Computed values

SbB3O6 in C2 by r2SCAN+D4 → energy of formation -2.17 eV per atom
MnZr2Cl6 in P-3m1 by r2SCAN+U → energy of formation -1.81 eV per atom
Ba2SrCl6 in P-3m1 by r2SCAN+rVV10 → net moment 0.00 μB per atom
CsNaCu6S4 in P1 by r2SCANh → volume 18.1 Å³ per atom
Nb2CO in R-3m by PBE → volume 11.6 Å³ per atom
Ag2Sr8Se9 in R-3m by PBE → theoretical band gap 1.47 eV
LiCo2P2 in I4/mmm by r2SCAN (remark: the magnetic order is undecided) → net moment 0.06 μB per atom
manganese(II) titanate-II by r2SCAN+U → lead of the best altermagnetic order over the best other 1.1 meV per magnetic atom
Cu2B3S4 in P-3m1 by PBE → density 3.51 g/cm³, energy above competing phases 135 meV/atom, cohesive energy 4.41 eV/atom
CaSnSe2 in R-3m by r2SCAN → theoretical band gap 1.26 eV
CrRuP in Pnma by LDA → net moment 0.00 μB per atom
Rb3MnFeSe4 in Cmm2 by r2SCAN → energy of formation -1.12 eV per atom
CsBa2SnS4Cl in I4/mcm by HSE06 → theoretical least direct gap 3.44 eV
K2FeIO6 in R-3m by r2SCAN → largest atomic moment 3.77 μB, magnetisation 0.00 T, lead of parallel spins over the best other order -74 meV per magnetic atom
Mn2O3 (manganese sesquioxide) in Pbcn by r2SCAN+rVV10 → largest atomic moment 3.20 μB, magnetisation 0.00 T, lead of parallel spins over the best other order -47 meV per magnetic atom [measured: Mn2O3 (Pbca): ordered moment 4.2 μB (for Mn, 2 K, neutron powder diffraction)]
Lu3RuAl5 in P-62m by r2SCAN → energy of formation -0.57 eV per atom
BaGdCuTe2Se in Cmcm by r2SCAN → net moment 0.00 μB per atom
NiVO3 in C2/m by r2SCAN → net moment 0.00 μB per atom
CdP2O6 in Pbca by r2SCAN+rVV10 → net moment 0.00 μB per atom
BeZr2O2N2 in P21212 by r2SCAN → net moment 0.00 μB per atom
MgPdCuAu in I-4m2 by r2SCAN → volume 15.0 Å³ per atom
BaFe2Sb2 in I4/mmm by r2SCAN+rVV10 → energy of formation -0.40 eV per atom
Ni3Si (trinickel silicide) in I4/mmm by r2SCAN → bulk modulus 239 GPa
Li2Mg(CO3)2 in R3 by HSE06 → theoretical band gap 5.82 eV